First-principles data

HSE06+D3 predicts that Al₂GeTe [I-42d, no. 122] has a magnetic moment per atom of 0.00 Bohr magnetons per atom. r²SCAN gives Ti2TaGa2C2 [P-3m1] a magnetic moment per atom of 0.00 Bohr magnetons per atom. r2SCAN+rVV10 gives CaHgTe₂ [Pa-3, no. 205] a magnetic moment per atom of 0.00 Bohr magnetons per atom. r²SCAN predicts that hexagonal Fe₃Sn has a magnetic moment per atom of 2.00 Bohr magnetons per atom. In experiments on it, the net moment is 1.7 μB/atom (at 2 K, by SQUID magnetometry, on a single crystal). r2SCAN+rVV10 predicts that K₂Ba₅Mg₄Mn₈As₁₂ [I4/mmm, no. 139] has a magnetic moment per atom of 0.00 Bohr magnetons per atom. r2SCAN+rVV10 predicts that Ca₃Ge₄S₇ [R3, no. 146] has a magnetic moment per atom of 0.00 Bohr magnetons per atom. r2SCAN+rVV10 gives Pd₃BiSbTe₂ [P3m1, no. 156] a magnetic moment per atom of 0.00 Bohr magnetons per atom. r2SCAN+rVV10 predicts that Ca₁₀V₆O₂₅ [P-6, no. 174] has a magnetic moment per atom of 0.00 Bohr magnetons per atom.